Simulation summary

r2SCAN gives RbEuTiO4 (P4/nmm) a magnetisation of 0.70 T.
r2SCAN predicts that Cr3Ni13 (Amm2) has a magnetisation of 0.46 T and a spin polarisation at Fermi level of -45 %.
r2SCAN gives Cs2BaPu3O12 (P-1) a magnetisation of 0.071 T.
r²SCAN+rVV10 gives PuSb (P4/mmm) a magnetisation of 1.25 T and a spin polarisation at Fermi level of 89 %. In the lab, PuSb (Fm-3m) shows a saturation moment per atom of 0.34 μB (single crystal, 5 K, SQUID magnetization).
r2SCAN gives RbPu2O6 (P-1) a magnetisation of 0.33 T.
r²SCAN+U predicts that TlV4O10 (P-1) has a magnetisation of 0.057 T.
r²SCAN+U gives MgNi2O4 (C2/m) a magnetisation of 0.33 T.
r2SCAN gives Y6ZrO12 (R-3) a magnetisation of 0.089 T.